Simulation summary

[GW (G0W0 from r2SCAN)] Ba5SrO2(CO4)2 (space group No. 4): calculated band gap = 6.0 eV
[DFT-LDA] Lu4MnNi3Si4 (space group No. 11): net magnetic moment μ = 0.0 μB per atom
[HSE] TlLa2Cl7 (space group P1): mean atomic volume = 35 Å³ per atom
[r2SCAN+rVV10] B8 BaO: E_form = -2.8 eV/atom [lab value: BaO (NaCl type, Fm-3m): formation enthalpy = -553.5 kJ/mol (298 K)]
[r2SCAN+rVV10] spinel MnSc2Se4: mass per unit volume = 4.51 g/cm³, energy relative to competing phases = 4 meV per atom, atomisation energy per atom = 4.92 eV/atom
[GGA-PBE] Y3Ir2Pt2Ga4 (space group No. 71): bulk elastic modulus = 119 GPa
[GGA-PBE] Ti2O2(BO3) (space group C2/c): mass per unit volume = 3.91 g/cm³, energy relative to competing phases = 40 meV per atom, atomisation energy per atom = 6.82 eV/atom, D(E_F) = 0.19 per eV per atom
[r²SCAN] NbP (space group No. 109): mean atomic volume = 16 Å³ per atom
[r²SCAN] Sr2CuF6 (space group I4/mmm): mean atomic volume = 13 Å³ per atom [lab value: Sr2CuF6 (Cmce): volume = 14.88 Å³/atom (diffraction)]
[r²SCAN] ScVNi2Sb2 (space group No. 122): calculated band gap = 0.0 eV
[r2SCAN+U] CsMnF4 (space group No. 127): E_form = -3.0 eV/atom
[GGA-PBEsol] MnU2O6 (space group No. 71): E_form = -2.8 eV/atom
[r²SCAN] ZrNbNi2Ga2 (space group No. 189): bulk elastic modulus = 166 GPa
[r²SCAN] LiGdSiSe4 (space group No. 62): mass per unit volume = 4.66 g/cm³, energy relative to competing phases = 31 meV per atom, atomisation energy per atom = 4.20 eV/atom
[GGA-PBE] V3O2N2H (space group No. 187): mass per unit volume = 5.32 g/cm³, energy relative to competing phases = 83 meV per atom, atomisation energy per atom = 5.81 eV/atom, D(E_F) = 0.43 per eV per atom
[HSE] Na2CaCdSb2 (space group Pmc21): calculated band gap = 1.0 eV
[r²SCAN] CuFeGe2O6 (space group No. 15): net magnetic moment μ = 0.0 μB per atom
[r²SCAN] Re2Os4Ir3Be6 (space group I4/mmm): net magnetic moment μ = 0.0 μB per atom
[r²SCAN] Y2ZnPbBi (space group No. 194): mass per unit volume = 8.07 g/cm³, energy relative to competing phases = -1 meV per atom, atomisation energy per atom = 3.74 eV/atom, D(E_F) = 0.16 per eV per atom
[r2SCAN+rVV10] half-Heusler VRuSb: modulus of rigidity = 55 GPa, modulus of elasticity = 149 GPa
[r²SCAN] KPtTaTe3 (space group No. 11): calculated band gap = 0.0 eV
[r2SCAN+rVV10] Na3AsS3 (space group No. 221): mass per unit volume = 2.60 g/cm³, energy relative to competing phases = 263 meV per atom, atomisation energy per atom = 3.00 eV/atom, D(E_F) = 0.01 per eV per atom [lab value: Na3AsS3 (P213): density = 2.47 g/cm³]
[r2SCAN+rVV10] Cs5Rb3Ca4Cl16 (space group No. 26), spin polarisation off: mean atomic volume = 34 Å³ per atom
[r2SCANh] LiNbO3-type PbZnO3: calculated minimum vertical gap between the valence and conduction bands = 1.05 eV, mass per unit volume = 8.83 g/cm³, energy relative to competing phases = 15 meV per atom
[r2SCAN+U] Ni2MnO4 (space group No. 74): mass per unit volume = 5.53 g/cm³
[G0W0 from r2SCAN] CsFeO2 (space group No. 227), start: r²SCAN: G0W0 quasiparticle band gap (r2SCAN starting point) = 4.35 eV, G0W0/r2SCAN lowest spin-allowed direct bandgap = 4.40 eV, energy separation between spin-up and spin-down conduction band edges from one-shot GW on r2SCAN = 0.00 eV, valence band edge spin splitting (G0W0 on r2SCAN) = 0.00 eV
[HSE] TlMgIBr2 (space group No. 62): calculated band gap = 3.5 eV
[HSE] CsBi2CdO6 (space group No. 2): calculated minimum vertical gap between the valence and conduction bands = 1.99 eV
[r2SCAN+U fit to orders, Monte Carlo] Mn2CrCl6 (space group Pnnm), transition: Néel: Néel temperature from energy mapping = 69 K
[r²SCAN] EuNi2 (space group No. 227): E_form = -0.1 eV/atom
[HSE] CsRbPa2Se6 (space group No. 38): calculated minimum vertical gap between the valence and conduction bands = 2.03 eV
[r²SCAN] Ti6Nb7Mo3Cu2 (space group P4mm): mass per unit volume = 7.60 g/cm³, energy relative to competing phases = 66 meV per atom, atomisation energy per atom = 5.46 eV/atom, D(E_F) = 1.30 per eV per atom